{"compound": "Cd5Hg2S6Se", "space_group": "Imm2", "method": "HSE06", "formation energy from the elements [eV atom⁻¹]": -0.63}
{"compound": "intermetallic FePt2In", "space_group": "No. 123", "method": "HISS", "remark": "not the ground state", "calculated band gap Eg [eV]": 0.00}
{"compound": "Hf4Se3S5", "space_group": "No. 156", "method": "optB88-vdW", "calculated min. direct gap [eV]": 0.969}
{"compound": "RbNa2H3", "space_group": "Immm", "system": "+1.5% uniaxial strain along [001]", "method": "HSE06", "longest Na–X distance (X = first-shell neighbor) [Å]": 2.380, "average Poisson strain [%]": -0.309}
{"compound": "tungsten vanadium carbide WVC2", "space_group": "No. 25", "method": "PBEsol+DMFT", "long-time d-shell moment in the paramagnet (maximum over sites) [Bohr magnetons]": 0.190, "maximum equal-time d-shell moment [Bohr magnetons]": 1.744, "quasi-particle mass in units of the bare band mass": 1.137}
{"compound": "intermetallic Rh3PtGa2", "space_group": "No. 10", "method": "HSE06", "formation energy from the elements [eV atom⁻¹]": -0.64}
{"compound": "3C-aluminum nitride", "system": "+0.75% uniaxial strain along [111]", "method": "WC", "calculated min. direct gap [eV]": 4.067, "measured": "AlN (F-43m): smallest direct gap 5.93 eV (film, spectroscopic ellipsometry)"}
{"compound": "Cu2ZnGeTe2Se2", "space_group": "No. 1", "method": "r2SCAN", "remark": "doubtful: the gap is so narrow that the bands may be inverted", "harmonic mean of the directional hole effective masses [mₑ]": 0.141}
{"compound": "Mg2BeHgZn2Te6", "space_group": "No. 5", "system": "+6.75% shear strain between [100] and [010]", "method": "r2SCAN", "mean nearest-neighbour (NN) spacing [Å]": 2.609, "minimum first-shell distance around Te [Å]": 2.451, "longest Te–X distance (X = first-shell neighbor) [Å]": 2.856}
{"compound": "cubic zirconium monophosphide", "method": "HSE06", "remark": "doubtful: it includes the strain energy of another functional's geometry", "formation energy from the elements [eV atom⁻¹]": -1.52}
{"compound": "Ga6PAs5", "space_group": "No. 21", "method": "r2SCAN", "harmonic mean of the directional hole effective masses [mₑ]": 0.139}
{"compound": "Mo2S2SeTe", "space_group": "Cm", "system": "+2% biaxial strain in the (100) plane, other dimensions held", "method": "r2SCAN+D3(BJ)", "remark": "without LO-TO splitting", "maximum zone-center phonon frequency (no LO-TO splitting) [cm^-1]": 421}
{"compound": "Pd3WS3Se2", "space_group": "No. 8", "method": "PBEsol", "lowest q = 0 optical phonon frequency ν_opt (minus sign if imaginary) [cm^-1]": 47.30}
{"compound": "intermetallic Au6LiAg", "space_group": "No. 65", "method": "PET-OMat-S (machine-learned potential)", "formation energy from the elements [eV atom⁻¹]": -0.22}
{"compound": "zirconium rhodium germanide Zr2RhGe", "space_group": "No. 11", "method": "PBEsol", "remark": "without LO-TO splitting", "maximum zone-center phonon frequency (no LO-TO splitting) [cm^-1]": 228}
{"compound": "D019 WCo3", "space_group": "P63/mmc", "system": "-1% uniaxial strain along [0001]", "method": "PET-OMat-S (machine-learned potential)", "volume [Å³ per atom]": 11.5, "measured": "unstrained WCo3 (P63/mmc): volume 11.69 Å³/atom (diffraction)"}
{"compound": "GeTiO4", "space_group": "No. 9", "system": "-2% biaxial strain in the (100) plane", "method": "HSE06", "volume [Å³ per atom]": 20.7}
{"compound": "intermetallic WRu2Ni", "space_group": "No. 123", "system": "+2% uniaxial strain along [001]", "method": "r2SCAN", "remark": "doubtful: differences from other cells or methods may come from unequal k-meshes, smearings or other settings; without LO-TO splitting", "maximum zone-center phonon frequency (no LO-TO splitting) [cm^-1]": 234}
{"compound": "LaTi2InC", "space_group": "P4/mmm", "method": "r2SCAN", "spin polarisation of the electronic states near the Fermi level [%]": 40.98, "largest atomic spin magnetic moment [Bohr magnetons]": 0.678}
{"compound": "Ge2SSeTe2", "space_group": "C2", "system": "on the lattice of Sn2SSeTe2", "method": "HSE06", "calculated min. direct gap [eV]": 1.140}
{"compound": "potassium manganese selenide KMnSe2", "space_group": "No. 119", "method": "r2SCAN", "remark": "without LO-TO splitting", "maximum zone-center phonon frequency (no LO-TO splitting) [cm^-1]": 256}
{"compound": "K2CaTiS4", "space_group": "P2/m", "method": "PET-OMat-S (machine-learned potential)", "shear modulus (VRH average) [GPa]": 27.08, "Young's modulus (Voigt–Reuss–Hill average) [GPa]": 67.17, "Poisson's ratio νH in the Hill approximation": 0.240, "aggregate compressional wave velocity VP [km/s]": 5.577, "aggregate shear-wave velocity VS [km/s]": 3.261, "θD from elastic constants [K]": 373.3}
{"compound": "LuAlBr6", "space_group": "C2", "method": "HSE06+D3", "calculated band gap Eg [eV]": 4.72}
{"compound": "vanadium germanide V3Ge", "space_group": "No. 123", "method": "r2SCAN+SOC", "electronic DOS in a window of about ±0.2 eV centered on the Fermi energy [states/eV per atom]": 0.974, "average band velocity magnitude at EF [10⁵ m/s]": 2.297}
{"compound": "gold aluminum fluoride AuAlF6", "space_group": "No. 148", "system": "on the lattice of CuAlF6", "method": "SevenNet-0 (machine-learned potential)", "remark": "without LO-TO splitting", "maximum zone-center phonon frequency (no LO-TO splitting) [cm^-1]": 581}
{"compound": "WGe5C6", "space_group": "No. 21", "method": "HSE06", "calculated band gap Eg [eV]": 0.00}
{"compound": "HgGa4P4Te", "space_group": "No. 160", "system": "-3.6% biaxial strain in the (0001) plane, other dimensions held", "method": "r2SCAN", "electronic DOS in a window of about ±0.2 eV centered on the Fermi energy [states/eV per atom]": 0.109, "E(ε) − E(0) [meV/atom]": 34.46, "mean biaxial stress (tension positive) [GPa]": -7.250}
{"compound": "Mg2Cd2Se3Te", "space_group": "No. 6", "method": "SG4", "remark": "doubtful", "static relative permittivity": 9.2}
{"compound": "Rb2Sc2F4Br3Cl", "space_group": "No. 107", "method": "HSE06", "calculated min. direct gap [eV]": 5.196}
{"compound": "hafnium disulfide", "space_group": "No. 166", "system": "at 1.5 GPa", "method": "HSE06+D3", "(V − V0)/V0 [%]": -5.397}
{"compound": "cesium rubidium iridium sulfide CsRb2Ir3S6", "space_group": "No. 8", "method": "HSE06", "cell length a [Å]": 6.429, "length of lattice vector b [Å]": 11.13, "c [Å]": 7.525, "mass per unit volume [g cm⁻³]": 6.901, "mean nearest-neighbour (NN) spacing [Å]": 2.610, "interaxial angle β in the conventional cell [degrees]": 106.6}
{"compound": "MgPbSe2", "space_group": "P-3m1", "method": "HLE17", "harmonic mean of the directional hole effective masses [mₑ]": 0.370}